Simulation summary

Compound  Symmetry  System  Theory  Remark  Result  lab value
Ga4TeSe2S  P3m1  -1% uniaxial strain along [11-20]  PBE0@PBE  -  theoretical band gap Eg 1.64 eV  -
cobalt aluminum oxide (CoAl2O4)  Fd-3m, no. 227  +3.6% isotropic strain within the (001) plane  PBE  -  theoretical minimum direct energy gap 1.352 eV  CoAl2O4 (Fd-3m): band gap = 3.9 eV (powder, nanostructure, diffuse reflectance)
ordered CdSe0.5Te0.5  P4/nmm, no. 129  P4/nmm symmetry prior to optimization  rev-vdW-DF2  -  theoretical band gap Eg 0.00 eV  -
SnAuNi2  F-43m, no. 216  -  WC  -  formation energy 0.11 eV per atom  -
Cd3SeTe2  P3m1, no. 156  uniaxial [0001] strain of -2.4%  bond-order (force field)  -  strain energy per atom 2.890 meV atom⁻¹; uniaxial tensile stress (negative in compression) -1.098 GPa  -
CsCl-type MgPd  Pm-3m  +3% uniaxial strain along [001]  LDA  -  D(E) averaged from about 0.2 eV below to about 0.2 eV above EF 0.382 states/eV per atom; average vF 6.325 10⁵ m/s; uniaxial tensile stress (negative in compression) -1.784 GPa  -
GaCu3Mn2  P63/mmc, no. 194  -  PBE  -  mean atomic volume 13.4 Å3/atom  -
SrPbGe2O6  P4/mmm, no. 123  -  SevenNet-0 (machine-learned potential)  -  formation energy -1.79 eV per atom  -
WMo2VS8  Pmm2  -  GFN1-xTB (tight binding)  without LO-TO splitting  maximum zone-center phonon frequency (no LO-TO splitting) 433 cm^-1  -
SnPb6Se7  I4/mmm, no. 139  uniaxial [001] strain of +2%  PBE  -  strain energy per atom 3.845 meV atom⁻¹; uniaxial tensile stress (negative in compression) 1.987 GPa  -
Cu4KSe3  P4/mmm, no. 123  uniaxial [100] strain of -1.2%  optB86b-vdW  -  D(E) averaged from about 0.2 eV below to about 0.2 eV above EF 0.409 states/eV per atom  -
lithium ditungstate (Li2W2O7)  P-1, no. 2  -1% isotropic strain within the (001) plane  GLLB-SC  doubtful  hole conductivity effective mass (directional harmonic mean) 6.293 m0  -
Co3K4O5  P-1, no. 2  -  r2SCAN  -  magnetization M 0.00 Bohr magnetons per atom  -
Ni2Co5Fe7  P2/m, no. 10  +2% isotropic strain within the (001) plane  PBEsol  -  D(E) averaged from about 0.4 eV below to about 0.4 eV above EF 0.940 states/eV per atom; spin polarisation in the vicinity of the Fermi level -65.11 %; max. atomic spin moment ms 2.728 μB; half-trace of the in-plane stress tensor (compression negative) 5.642 GPa  -
Zn2SiGeP4  Pc  +3.6% biaxial strain in the (010) plane, other dimensions held  mBJ  -  theoretical minimum direct energy gap 1.853 eV  -
calcium orthostannate (Ca2SnO4)  Pbam, no. 55  -  BLYP  doubtful  hole conductivity effective mass (directional harmonic mean) 2.148 m0  -
Zr2PbBaO6  P4/mmm, no. 123  -  rSCAN  -  theoretical minimum direct energy gap 3.952 eV  -
zirconium dioxide (ZrO2)  Pca21, no. 29  -1% isotropic strain within the (100) plane  mBJ  -  hole conductivity effective mass (directional harmonic mean) 2.181 m0  -
Sn7Si  P3m1  -  PBE  -  mean atomic volume 34.5 Å3/atom  -
SnGe2N4  Imma, no. 74  -  PET-MAD-S 1.6 (machine-learned potential)  -  bulk modulus 212 GPa  -
ZrTiC2  Pmmn  -  vdW-DF-C09  -  D(E) averaged from about 0.2 eV below to about 0.2 eV above EF 0.150 states/eV per atom  -
ordered Ta0.5Nb0.5C  R-3m, no. 166  +1.5% isotropic strain within the (0001) plane  PBE  -  a 3.215 Å; unit cell dimension c 15.37 Å; crystal density 10.79 g/cm^3; mean NN distance 2.250 Å; shortest Ta–neighbor distance in the first coordination shell 2.244 Å; longest Ta bond length in the first coordination shell 2.244 Å  -
NbSiC2  P3m1  -  r2SCAN  doubtful: it includes the strain energy of another functional's geometry  formation energy 0.04 eV per atom  -
Sn2PbZn3P6  P-4m2, no. 115  -  SevenNet-l3i5 (machine-learned potential)  without LO-TO splitting  maximum zone-center phonon frequency (no LO-TO splitting) 316 cm^-1  -